First-principles data

Ga$_4$AlP$_2$As$_3$ in R3m, (11$\bar{2}$0) face, 3.9 Å film; LDA; electron affinity χ: 3.97 eV
MgCdZn$_2$O$_4$ in Cm, (010) face, 6.6 Å film; PBE+D3(BJ) (remark: doubtful: it includes the strain energy of another functional's geometry); γ$_{surf}$: 1.33 J/m2
BaSnS$_2$ in P2$_1$/c, (010) face, 17.8 Å film; LDA; γ$_{surf}$: 0.29 J/m2
PbBr$_2$ in Cmce, sheet, 1 layer; r²SCAN; VBM depth below vacuum: 7.34 eV
CsKH$_2$F$_4$ in I422; GGA-PBE; average ε$_∞$: 2.104; zero-frequency electronic refractive index (directional average): 1.450; n$_e$ − n$_o$: -0.012
K$_2$PtC$_2$ in P$\bar{3}$m1, (11$\bar{2}$0) face, 5.2 Å film; PET-MAD-S 1.6 (machine-learned potential); γ$_{surf}$: 0.34 J/m2
NbWSi$_4$, (100) film, about 8 Å thick ({001} on the underlying tetragonal axes); r²SCAN; density of states within about 0.2 eV of the Fermi energy: 0.523 states/eV per atom
rock-salt ScN in Fm-3m; LDA; bulk modulus K: 228 GPa [experiment: bulk modulus 221 GPa (powder, synchrotron XRD in a diamond anvil cell to 53.9 GPa)]